r2SCAN gives Sb substituting for Hg (site 1 of 2) in MgHg2Zn2Te5 (R3m) (1 in 8) a lattice constant a of 4.495 Å, a c lattice constant of 56.21 Å, a mean distance between the dopant and its 4 nearest neighbours of 3.038 Å and a volume change per atom of 1.528 %. PBEsol gives AlBiS2 (P-1, No. 2) a lattice constant a of 3.480 Å, a lattice constant b of 6.096 Å, a c lattice constant of 8.400 Å, a crystal density of 5.765 g cm⁻³, an average nearest-neighbor distance ⟨dNN⟩ of 2.485 Å and an average nearest-neighbor distance around Al (CN = 6) of 2.404 Å. r2SCAN gives Sr_Ba in Ba3Ru4Ga4 (I-43m, No. 217) (16.7% Sr) a lattice constant a of 7.896 Å, a mean distance between the dopant and its 8 nearest neighbours of 3.221 Å and a volume change per atom of -0.758 %. r2SCAN gives Ag_Si in β-Y2Si2O7 (1 in 6) a lattice constant a of 7.001 Å, a lattice constant b of 9.104 Å, a c lattice constant of 4.744 Å, a mean distance between the dopant and its 4 nearest neighbours of 1.984 Å and a volume change per atom of 2.627 %. r2SCAN predicts that As_N (site 1 of 3) in Y2Sc3InN6 (C2, No. 5) (1 in 18) has a lattice constant a of 5.798 Å, a lattice constant b of 10.07 Å, a c lattice constant of 5.770 Å, a mean distance between the dopant and its 6 nearest neighbours of 2.548 Å and a volume change per atom of 4.470 %. r2SCAN predicts that MoZn6 (Fm-3m) has a lattice constant a of 7.632 Å. r2SCAN+D3(BJ) gives Sb substituting for S (site 1 of 2) in 4Hb-TaS2 (P63/mmc) (1 in 24) a lattice constant a of 3.345 Å, a c lattice constant of 23.83 Å, a mean distance between the dopant and its 3 nearest neighbours of 2.791 Å and a volume change per atom of 0.580 %. In experiments on YCo2Si2 (I4/mmm), a = 3.888, c = 9.734 Å (powder, X-ray diffraction). r2SCAN gives YCo2Si2 (I4/mmm, No. 139) a lattice constant a of 3.852 Å and a c lattice constant of 9.728 Å. r2SCAN predicts that Sb_Ge in Mg2Ir5B2Ge (P4/mbm, No. 127) (1 in 4) has a lattice constant a of 9.454 Å, a c lattice constant of 2.937 Å, a mean distance between the dopant and its 8 nearest neighbours of 2.641 Å and a volume change per atom of 1.591 %. r2SCAN gives Cd_Ag in AgCo2GaF8 (Cmmm, No. 65) (1 in 4) (remark: not the ground state) a lattice constant a of 6.693 Å, a lattice constant b of 6.810 Å, a c lattice constant of 6.577 Å, a mean distance between the dopant and its 6 nearest neighbours of 2.223 Å and a volume change per atom of -0.071 %. r2SCAN+D3(BJ) gives Si substituting for Te in Sb2Se2Te (R-3m) (1 in 7) a lattice constant a of 4.069 Å, a c lattice constant of 29.43 Å, a mean distance between the dopant and its 6 nearest neighbours of 2.826 Å and a volume change per atom of -2.223 %. r2SCAN gives AgBiSnS4 (Imma, No. 74) a lattice constant a of 7.765 Å, a lattice constant b of 7.940 Å and a c lattice constant of 11.19 Å. r2SCAN predicts that V substituting for Cd (site 2 of 2) in MgCd2Hg2Te5 (Cm) (1 in 6) has a lattice constant a of 15.24 Å, a lattice constant b of 4.670 Å, a c lattice constant of 11.26 Å, a mean distance between the dopant and its 4 nearest neighbours of 2.744 Å and a volume change per atom of -0.775 %. rVV10 gives 2H-CrS2 a lattice constant a of 3.082 Å and a c lattice constant of 12.26 Å. r2SCAN+D3(BJ) predicts that Ta_Sn (next to 6 Se) in HfSnS2Se2 (P3m1, No. 156) (1 in 8) has a lattice constant a of 3.720 Å, a c lattice constant of 24.24 Å, a mean distance between the dopant and its 6 nearest neighbours of 2.594 Å and a volume change per atom of -0.457 %. r2SCAN gives GeSi2 (P-3m1) a lattice constant a of 3.883 Å and a c lattice constant of 19.27 Å. r2SCAN predicts that Al_Ge in FeB-type ZrGe (1 in 16) has a lattice constant a of 7.115 Å, a lattice constant b of 3.913 Å, a c lattice constant of 5.416 Å, a mean distance between the dopant and its 9 nearest neighbours of 2.796 Å and a volume change per atom of 0.239 %. r2SCAN predicts that Mn_Cu (site 1 of 2) in tetragonal Cu3AsS4 (1 in 12) has a lattice constant a of 5.300 Å, a c lattice constant of 10.52 Å, a mean distance between the dopant and its 4 nearest neighbours of 2.377 Å and a volume change per atom of 1.976 %. r2SCAN gives RbScGeCl6 (P312, No. 149) a lattice constant a of 6.738 Å, a c lattice constant of 7.185 Å, a crystal density of 2.444 g cm⁻³, an average nearest-neighbor distance ⟨dNN⟩ of 2.607 Å and a minimum nearest-neighbour distance of 2.502 Å. r2SCAN gives Hf2MoO6 (C2/m, No. 12) a lattice constant a of 15.45 Å, a lattice constant b of 3.304 Å, a c lattice constant of 4.058 Å and an angle between the a and c axes of the conventional cell of 105.0 deg. HSE06 predicts that W2CrTeO12 (P1, No. 1) has a lattice constant a of 5.136 Å, a lattice constant b of 5.285 Å and a c lattice constant of 7.341 Å. r2SCAN predicts that ZrTaN3 (Pnma, No. 62) has a lattice constant a of 5.736 Å, a lattice constant b of 3.095 Å and a c lattice constant of 12.08 Å. r2SCAN gives Pt3Pd7 (P-1, No. 2) a lattice constant a of 3.926 Å, a lattice constant b of 5.522 Å and a c lattice constant of 7.317 Å. r2SCAN gives NiBiTe (P3m1, No. 156) a lattice constant a of 3.936 Å, a c lattice constant of 5.420 Å, a crystal density of 9.028 g cm⁻³, an average nearest-neighbor distance ⟨dNN⟩ of 2.585 Å and a minimum nearest-neighbour distance of 2.542 Å. PBEsol predicts that Pb3Cu2In2 (P2/m, No. 10) has a lattice constant a of 3.355 Å, a lattice constant b of 3.255 Å, a c lattice constant of 15.02 Å, a crystal density of 9.972 g cm⁻³, an average nearest-neighbor distance ⟨dNN⟩ of 2.984 Å and an average nearest-neighbor distance around Pb (CN = 4) of 2.935 Å. r2SCAN gives In_Ca in CaY2SnO6 (R3, No. 146) (1 in 4) a lattice constant a of 5.686 Å, a c lattice constant of 14.92 Å, a mean distance between the dopant and its 6 nearest neighbours of 2.311 Å and a volume change per atom of 0.297 %. HSE06 gives Mn_Ti in ilmenite NiTiO3 (R-3, No. 148) (12.5% Mn) (remark: not the ground state) a lattice constant a of 5.009 Å, a c lattice constant of 13.76 Å, a mean distance between the dopant and its 6 nearest neighbours of 1.914 Å and a volume change per atom of -0.745 %. PBEsol predicts that Se_Te (4-fold site) in Tl2Te3 (C2/m, No. 12) (1 in 18) has a lattice constant a of 10.29 Å, a lattice constant b of 8.095 Å, a c lattice constant of 4.238 Å, a mean distance between the dopant and its 4 nearest neighbours of 2.887 Å and a volume change per atom of -1.112 %. HSE06 gives Sb_Si in SrCaSiO4 (P21/m, No. 11) (1 in 4) a lattice constant a of 5.649 Å, a lattice constant b of 5.792 Å, a c lattice constant of 6.745 Å, a mean distance between the dopant and its 4 nearest neighbours of 1.955 Å and a volume change per atom of 5.662 %. r2SCAN predicts that Au5Ag6In3 (P3m1, No. 156) (remark: doubtful: the k-mesh, or the interpolation on it, may be too coarse) has a lattice constant a of 3.014 Å and a c lattice constant of 33.09 Å. r2SCAN predicts that an atomically thin sheet of V2CdBr6 has a lattice constant a of 3.876 Å, a lattice constant b of 20.25 Å and a thickness between the outermost atoms of 3.086 Å. As measured, CsPrZnTe3 (Cmcm) has a = 4.49, b = 16.647, c = 11.929 Å (153 K, X-ray diffraction, on the paper's own axes). PBEsol predicts that CsPrZnTe3 (Cmcm, No. 63) has a lattice constant a of 4.436 Å, a lattice constant b of 16.75 Å and a c lattice constant of 11.79 Å.